DFT results

Task: estimate the r²SCAN result for K2Na2OI2 in I4/mmm (remark: doubtful).
Answer: directionally averaged hole effective mass (harmonic mean) 1.684 m_e

Q: What does WC give for Ti4VN5 in #166?
A: The DOS within ~0.2 eV of E_F is 0.449 states/eV per atom.

Task: estimate the GGA-PBE result for TaPbSe2 in #187.
Answer: volume 25.0 Å³/atom
Measurements on it find a volume of 23.96 Å³/atom (diffraction).

Q: What does GGA-PBEsol give for barium ferroniobate in #38?
A: The net spin moment is 0.43 Bohr magnetons per atom.

Task: estimate the PBE+D3 result for LiAgF4 in P21/c (remark: doubtful).
Answer: m_e* 3.25 m_e

Task: estimate the MACE-MPA-0 (machine-learned potential) result for HfSi2O6 in #15.
Answer: Hill-averaged shear modulus G_H 54.54 GPa, modulus of elasticity (Hill average) 137.2 GPa, VRH Poisson's ratio 0.258, polycrystalline longitudinal sound velocity 5.961 km/s, transverse wave speed c_T in a polycrystalline solid 3.404 km/s and Debye temperature from elastic constants 479.4 K

Q: What does rev-vdW-DF2 give for InBN2 in #156?
A: The directionally averaged hole effective mass (harmonic mean) is 0.342 m_e.

Q: What does GGA-PBE give for BaSrZr2Se6 in P-6m2?
A: The volume is 28.4 Å³/atom.

Q: What does SevenNet-l3i5 (machine-learned potential) give for Zn2WGeO6 in #146?
A: The second-order elastic constant C44 is 25.03 GPa.

Task: estimate the WC result for Ga2AlN2Sb in #156 (remark: doubtful: it includes the strain energy of another functional's geometry).
Answer: E_f -0.60 eV/atom

Q: What does GGA-PBE give for PbMg2Se3 in #164?
A: The K_0 is 56 GPa.

Task: estimate the rev-vdW-DF2 result for AlBNAs in #187.
Answer: volume 15.9 Å³/atom

Q: What does PET-OMAD-S (machine-learned potential) give for GeSnO4 in #115?
A: The volume is 10.7 Å³/atom.

Q: What does GGA-PBE give for a two-dimensional structure of ferrous telluride?
A: The net spin moment is 0.97 Bohr magnetons per atom.

Q: What does GGA-PBEsol give for TiGe2 in I4/mmm (remark: doubtful: it includes the strain energy of another functional's geometry)?
A: The ΔE relative to Fddd is 174.6 meV atom⁻¹.

Q: What does RPBE give for Zr6NiTe2 in P-62m (+2.4% biaxial strain in the (0001) plane)?
A: The volume is 22.4 Å³/atom.

Q: What does HSEsol give for a sheet of SnZnSSe (remark: doubtful)?
A: The IP is 5.17 eV.

Task: estimate the LDA result for Y3InGaN5 in #160.
Answer: directionally averaged hole effective mass (harmonic mean) 0.659 m_e

Q: What does MACE-MPA-0 (machine-learned potential) give for CrSi in P63/mmc?
A: The E_f is 0.56 eV/atom.
In the lab, CrSi (P213) shows a formation enthalpy of -13.1 kcal/mol (298 K).

Q: What does LDA give for TiZr2Se6 in R-3?
A: The volume is 22.6 Å³/atom.

Task: estimate the rev-vdW-DF2 result for ZnSnO2 in P4mm (at 1.5 GPa).
Answer: cell parameter a 3.867 Å, c 4.314 Å, ρ_calc 5.562 g/cm^3, average nearest-neighbor distance ⟨d_NN⟩ 2.068 Å, smallest first-neighbour distance of zinc 2.014 Å and distance from zinc to the furthest atom in its first coordination sphere 2.014 Å

Task: estimate the GGA-PBE result for rocksalt lithium fluoride (+1% uniaxial strain along [001], other dimensions held).
Answer: static k value 10.8
When unstrained LiF (NaCl structure, Fm-3m) is measured, the static permittivity is 9.3 (single crystal, 298 K).

Q: What does GGA-PBE give for otavite (CdCO3) in R-3c (-3.6% biaxial strain in the (10-10) plane)?
A: The c is 16.03 Å, the ρ_calc is 4.931 g/cm^3, the average nearest-neighbor distance ⟨d_NN⟩ is 1.493 Å, the smallest first-neighbour distance of carbon is 1.296 Å, the distance from carbon to the furthest atom in its first coordination sphere is 1.297 Å and the ε_⊥ (normal to the (10-10) plane) is 3.574 %.
In experiments on unstrained CdCO3 (R-3c), a = 4.92, c = 16.295 Å (powder XRD). In experiments on unstrained CdCO3 (otavite, R-3c), the density is 5.024 g/cm³ (from X-ray cell).

Q: What does GGA-PBE give for PbGeC2 in P-4m2 (-2% uniaxial strain along [110]) (remark: without LO-TO splitting)?
A: The top zone-centre optical mode is 623 cm⁻¹.